Simulation summary

According to PBE, CdZnSeS [Pmm2] (1 + 1 superlattice) has a volume of 24.7 Å³/atom.
At the PBE level, TiSiN2O [Cc] shows a volume of 14.5 Å³/atom.
According to PBE, FeMo [Pm-3m] ((1+1) SL) has a volume of 13.6 Å³/atom.
At the LAK level, Si-I shows a volume of 20.4 Å³/atom. As measured, it has a volume of 20.02 Å³/atom (298 K, diffraction).
At the PBE level, Ga2Al2Se3S3 [P1] ((1+1) SL) shows a volume of 24.5 Å³/atom.
At the PBEsol level, CdPbHg2Se4 [P3m1] (1 + 1 superlattice) shows a volume of 31.0 Å³/atom.
According to LDA, B2 KCl has a volume of 24.0 Å³/atom. Experimentally, KCl (Fm-3m) has a volume of 30.94 Å³/atom (diffraction).
At the PBEsol level, ScGaAl2O6 [Cm] ((2+2) SL) shows a volume of 10.1 Å³/atom.
At the GFN1-xTB (tight binding) level, Ga3PAs2 [I-4m2] shows a volume of 23.5 Å³/atom.
According to MACE-MPA-0 (machine-learned potential), NbSiCSn [Pmn21] (remark: doubtful: it relaxed to a cell whose proportions differ from the given one's by over 8%) has a volume of 15.7 Å³/atom.
According to rigid-ion Morse (force field), MgSiO3 [C2/m] has a volume of 9.5 Å³/atom. Measurements on MgSiO3 (Pbca) find a volume of 10.40 Å³/atom (diffraction).
According to PBEsol, HgSiN2 [P3m1] has a volume of 12.3 Å³/atom.
At the PBEsol level, zinc blende AlP [F-43m] shows a volume of 20.5 Å³/atom.
At the PBE+D3 level, GaAlP2 [R3m] shows a volume of 20.6 Å³/atom.
According to PBEsol, MgCdZn2Te4 [P3m1] (1 + 1 superlattice) has a volume of 30.6 Å³/atom.
According to BLYP, ZrVRe [Imma] has a volume of 17.6 Å³/atom.
According to PBE, face-centered cubic Ir has a volume of 14.5 Å³/atom. When it is measured, the volume is 14.15 Å³/atom (diffraction).
At the PBE level, MgCdHg2Te4 [Pm] ((1+1) SL) shows a volume of 36.3 Å³/atom.
According to PBE, SnPb [P4/mmm] ((3+3) SL) has a volume of 30.1 Å³/atom.
According to MACE-MPA-0 (machine-learned potential), Fe2Pt4CuNi [Pmma] ((2+2) SL) has a volume of 13.9 Å³/atom.
According to r²SCAN+D3(BJ), TaNbMo2S8 [Pm] ((1+1) SL) has a volume of 18.5 Å³/atom.
At the PET-OMat-S+D3(BJ) (machine-learned potential) level, Cs2V2I3Br3 [P-6m2] (1 + 1 superlattice) shows a volume of 35.5 Å³/atom.
According to PBE, HfScN2 [P4/mmm] ((3+3) SL) has a volume of 11.6 Å³/atom.
According to r²SCAN, rock salt AgCl [Fm-3m] has a volume of 21.3 Å³/atom. As measured, it has a volume of 21.33 Å³/atom (diffraction).